Computed values

## orthorhombic Cu2GaTe3 (Imm2)
DFT (r2SCAN) results
calculated density: 6.07 g/cm3
formation energy ΔE_cp relative to the most competing phases: -3 meV per atom
cohesive energy E_c: 3.17 eV per atom
Fermi-level density of states: 0.44 per eV per atom

## cubic PrCu4Ag (F-43m)
DFT (r2SCAN) results
rigidity modulus: 35 GPa
elastic modulus (E): 96 GPa

## rhombohedral Ba3Ho4O9 (R32)
r²SCAN+rVV10 results
ΔE_f: -3.58 eV per atom

## Ca6Al2O (C2/m)
DFT (r2SCAN) results
remark: the magnetic order is undecided
largest site-resolved magnetic moment: 0.03 μ_B
magnetisation μ_0M: 0.05 T
abs(P(E_F)): 2 %

## hexagonal NaNbO2 (P63/mmc)
hybrid DFT (HSE06) results
mean atomic volume: 10.8 A^3/atom
experiment: volume = 11.01 Å³/atom (diffraction)

## (131) orthorhombic Rh5Sn surface (Cmmm)
RPBE results
H adsorption energy (RPBE): -0.50 eV
ΔE_OH* (RPBE): 0.34 eV
RPBE adsorption energy of H relative to that of OH: -0.83 eV

## tetragonal NaMgAs (P4/nmm)
r²SCAN+rVV10 results
mean atomic volume: 22.6 A^3/atom
experiment: volume = 23.26 Å³/atom (diffraction)

## orthorhombic Ta3AlC (Cmcm)
DFT (PBEsol) results
bulk modulus B_0: 217 GPa